## InGa3AlN5 [R3m]
r2SCAN results
cell volume per atom: 12 Å³ per atom

## BaAg2SnS4 [I222]
PBEsol results
cell volume per atom: 24 Å³ per atom
measured: volume 24.78 Å³/atom (diffraction)

## La1 Nb1 O8 Zr2 [No. 82]
PBEsol results
cell volume per atom: 12 Å³ per atom

## gallium [No. 63], under 3 GPa pressure
PBEsol results
cell volume per atom: 17 Å³ per atom
measured: Ga (Cmcm) at ambient pressure: volume 18.68 Å³/atom (257 K, diffraction)

## Hf3 Pt1 Rh2 [No. 123]
PBEsol results
cell volume per atom: 17 Å³ per atom

## rock-salt lead selenide, -2.4% (110) biaxial strain
GFN1-xTB (tight binding) results
cell volume per atom: 25 Å³ per atom
measured: unstrained PbSe (Fm-3m): volume 28.67 Å³/atom (298 K, diffraction)

## D022 trinickel aluminide
HISS results
remark: doubtful: it relaxed to a cell whose proportions differ from the given one's by over 8%
cell volume per atom: 11 Å³ per atom

## Al1 Ga1 Mg1 O4 [No. 74]
MACE-MPA-0+D3(BJ) (machine-learned potential) results
cell volume per atom: 10 Å³ per atom

## SiCl3 [R-3]
rVV10 results
cell volume per atom: 28 Å³ per atom

## Mo4 Nb1 Ta1 [No. 65]
r2SCAN+rVV10 results
cell volume per atom: 16 Å³ per atom

## Ge1 Hf1 Se8 Si2 [No. 35]
r2SCAN results
cell volume per atom: 23 Å³ per atom

## Ge1 Sn2 Te3 [No. 164]
optB88-vdW results
cell volume per atom: 32 Å³ per atom